When a free-standing 2D crystal of ReSeS is calculated with DFT-PBEsol, the calculated electronic band gap is 0.00 eV.
We ran AM05 on Pb2ZrHfO6 (P4/mmm) (on the lattice of Pb2ZrTiO6) and found that its calculated E_g (direct) is 2.327 eV.
We ran DFT-PBE on monoclinic Hf₂TiVO₈ (C2/m, #12) (remark: doubtful) and found that its N(E) within ~0.4 eV of E_F is 0.245 states/eV per atom and its degree of spin polarisation around E_F is 97.90 %.
We ran SevenNet-0 (machine-learned potential) on orthorhombic IrMoO₅ (Amm2, #38) and found that its B_0 is 176 GPa.
We ran DFT-PBEsol on hexagonal Nb₃AlC₂ (P6₃/mmc, #194) and found that its mean atomic volume is 13.2 Å3/atom.
We ran PET-MAD-S 1.6 (machine-learned potential) on tetragonal Ti₂NbN₃ (I4/mmm, #139) (+1.2% biaxial strain in the (001) plane) and found that its E_strain is 5.414 meV per atom and its average in-plane stress (σ_xx + σ_yy)/2 (tensile > 0) is 7.010 GPa.
We ran DFT-PBEsol on orthorhombic BiSbSe₃ (Pnma, #62) and found that its mean atomic volume is 26.9 Å3/atom.
When monoclinic Ti₃SeS₂ (Cm, #8) (+0.8% uniaxial strain along [100]) is calculated with DFT-PBEsol, the E_strain is 0.886 meV per atom and the uniaxial stress (tension positive) is 2.361 GPa.
We ran DFT (LDA) on rhombohedral ordered Ga₀.₇₅Al₀.₂₅Sb (R3m, #160) (+1.12% shear strain between [0001] and [1-100]) and found that its average nearest-neighbour interatomic distance is 2.625 Å, its minimum distance from Al to its nearest neighbors is 2.635 Å and its longest Al–neighbour distance in the first coordination sphere is 2.654 Å.
When TiSiCO6 (P2) is calculated with DFT-PBEsol, the calculated electronic band gap is 3.64 eV.
We ran MACE-MPA-0+D3(BJ) (machine-learned potential) on cubic AlN (F-43m, #216) (+1% biaxial strain in the (111) plane) and found that its softest optical mode frequency at q = 0 (negative if unstable) is 617.7 cm-1.
When D023 MnPd₃ (spins alternating (110) planes) is calculated with DFT-PBE (remark: doubtful), the N(E) within ~0.4 eV of E_F is 0.770 states/eV per atom.
When beta-Mn2V2O7 (C2/m) (+1.2% uniaxial strain along [010]) is calculated with SCAN, the calculated electronic band gap is 0.30 eV. Experimentally, unstrained Mn2V2O7 (beta, monoclinic thortveitite-like, C2/m) has a band gap of 1.75 eV (powder, UV-vis diffuse reflectance).
We ran DFT (LDA) on hexagonal Al₃V₃N₈ (P-6, #174) and found that its VRH shear modulus G is 43.46 GPa, its Hill-averaged Young's modulus is 120.4 GPa, its C11 is 222.5 GPa, its C12 is 159.6 GPa, its C13 is 127.5 GPa and its C33 is 308.1 GPa.
When hexagonal WS₃ (P6/mmm, #191) is calculated with DFT-PBEsol, the mean atomic volume is 27.3 Å3/atom.
We ran DFT (LDA) on BaTiO3 (Amm2) and found that its calculated electronic band gap is 2.00 eV. Measurements on BaTiO3 (P4mm) find a band gap of 3.1 eV (bulk).